Computed values

PBEsol gives Al2 C1 S1 [R3m] (-2% biaxial strain parallel to (0001)) a cell volume per atom of 15 Å^3/atom.

MACE-MPA-0 (machine-learned potential) gives GeSiO4 [P321] a cell volume per atom of 17 Å^3/atom.

PET-OMat-S (machine-learned potential) predicts that C15 LaNi2 (-0.5% biaxial strain parallel to (110)) has a cell volume per atom of 16 Å^3/atom. In experiments on unstrained LaNi2 (Fd-3m), the volume is 16.80 Å³/atom (diffraction).

PBEsol gives 4H-SiC [P63mc] (started as P63mc) a cell volume per atom of 10 Å^3/atom. In experiments on SiC (24-layer polytype, R3m), the volume is 10.37 Å³/atom (diffraction).

PBEsol gives CdGeO3 [R-3c] a cell volume per atom of 10 Å^3/atom. As measured, CdGeO3 (C2/c) has a volume of 13.41 Å³/atom (diffraction).

SevenNet-0 (machine-learned potential) predicts that wurtzite CdTe [P63mc] (-1% uniaxial strain along [1-100]) has a cell volume per atom of 36 Å^3/atom. As measured, unstrained CdTe (F-43m) has a volume of 34.01 Å³/atom (diffraction).

PBE+D3(BJ) gives S1 Se1 Ti1 [P6_3mc] a cell volume per atom of 20 Å^3/atom.

SevenNet-l3i5 (machine-learned potential) predicts that Si6 Ta2 Zr1 [C222] (-2.4% biaxial strain parallel to (010)) has a cell volume per atom of 15 Å^3/atom.

rev-vdW-DF2 gives Mo1 S2 Se2 W1 [P-6m2] (+1% biaxial strain parallel to (0001)) a cell volume per atom of 20 Å^3/atom.

PBE gives Cd1 Hg1 S4 Zn2 [P3m1] a cell volume per atom of 23 Å^3/atom.

PET-OMat-S (machine-learned potential) gives beta-Si3N4 a cell volume per atom of 11 Å^3/atom. When it is measured, the volume is 10.39 Å³/atom (150 K, diffraction).

r2SCAN predicts that Hf2CSn MAX phase has a cell volume per atom of 17 Å^3/atom.